Computed values

Compound & Space group & System & Method & Remark & Magnetization M [μB per atom] & experimental value \\
\hline
TaWCo4Al2 & P4/mmm & - & TPSS & - & 0.62 & - \\
MnFeAu4Zn2 & P4/mmm & - & r2SCAN & - & 0.93 & - \\
GaCrBr$_{2}$F & P4/mmm & ↑↓↑↓ spin stacking of (110) planes & r2SCAN & - & 0.00 & - \\
AgCuNi$_{12}$Pd$_{2}$ & Cmmm & - & PBEsol & doubtful: two programs disagree under PBEsol & 0.48 & - \\
CuFe & P4/mmm & - & HSE06 & - & 1.51 & CuFe (alloy, Fm-3m): saturation moment per atom = 1.162 μB (0 K, saturation magnetization) \\
Ni$_{2}$PtCo$_{3}$Fe$_{2}$ & Cmmm & - & LDA & - & 1.41 & - \\
Ni$_{2}$PtCo$_{3}$ & I4$_{1}$/amd & - & r2SCAN-L & - & 1.17 & - \\
Ru$_{4}$FeZr & F$\bar{4}$3m & fixed ZrFeCo$_{4}$ cell & r2SCAN & - & 0.75 & - \\
MnKSb & P4/nmm & - & SCAN & - & 0.00 & - \\
Ni$_{4}$Pt$_{4}$Fe$_{5}$ & I4/m & - & BEEF-vdW & - & 1.38 & - \\
Mn3NbFe2 & P4/mmm & - & HISS & - & 2.67 & - \\
WRh$_{2}$MnO$_{8}$ & Cmmm & ε$_{biax}$ = -3.6% in the (100) plane & OFR2 & - & 0.25 & - \\
NiCo$_{2}$Ir$_{12}$ & I4/m & ε$_{biax}$ = +0.8% in the (001) plane & PBEsol & - & 0.22 & - \\
AuFe$_{2}$CrN & P4/mmm & - & PBEsol+SOC & - & 1.21 & - \\
Ca2FeO3Cl & P4/nmm & - & PBEsol & - & 0.59 & - \\
L12 Ni$_{3}$Pt & Pm$\bar{3}$m & ferromagnetic & OFR2 & - & 0.63 & Ni3Pt (Cu3Au type (L1_2), ordered, Pm-3m): saturation moment per atom = 0.38 μB (annealed, ordered; extrapolated to 0 K) \\
Li$_{3}$Ru$_{2}$Y & P6/mmm & - & PBEsol+SOC & - & 0.11 & - \\
CsCl-type PdMn & - & biaxially strained by -3% in the (111) plane, cell otherwise fixed & HSE06 & not the ground state & 2.42 & - \\
Ni$_{4}$Cu$_{3}$Co & P4/mmm & - & SCAN+rVV10 & - & 0.49 & - \\
Al$_{3}$Co$_{4}$Nb & I4/mmm & biaxially strained by +2% in the (001) plane, cell otherwise fixed & PBEsol & - & 0.26 & - \\
V$_{2}$SnS$_{5}$Te & P3m1 & - & MS2 & - & 0.22 & - \\
YFe2O6 & P-31m & - & PBEsol & - & 0.56 & - \\
Cu$_{4}$ScGd & P2$_{1}$/m & - & HSE06 & - & 1.25 & - \\
Ti$_{3}$Si$_{5}$C$_{8}$ & P3m1 & - & r2SCAN+rVV10 & - & 0.05 & - \\
rhodochrosite (manganese carbonate) & R$\bar{3}$c & -2% uniaxial strain parallel to [0001] & r2SCAN & - & 0.00 & - \\
Cu2CoCl4 & I-42m & - & r2SCAN+rVV10 & - & 0.43 & - \\
copper metasilicate (CuSiO$_{3}$) & R$\bar{3}$ & - & HSE06 & - & 0.20 & - \\
K2BaMnV2O8 & P-3m1 & +1% biaxial strain in the (11-20) plane & r2SCAN & - & 0.36 & - \\
plutonium(III) oxysulfide (Pu$_{2}$O$_{2}$S) & P$\bar{3}$m1 & - & LDA & - & 2.00 & - \\
NiPt$_{2}$Fe & P4/mmm & ε$_{biax}$ = -1.5% in the (001) plane & HSE06 & - & 1.40 & - \\
InPd$_{6}$V & P4/mmm & - & optB88-vdW & - & 0.07 & - \\
Zn$_{2}$SnCuO$_{4}$ & Pmm2 & - & HSE06 & - & 0.12 & - \\